Computed values

[PET-OMat-S+D3(BJ) (machine-learned potential)] zinc-blende mercury(II) telluride: mean atomic volume = 35 Å3/atom; vs lab value: volume = 33.85 Å³/atom (diffraction)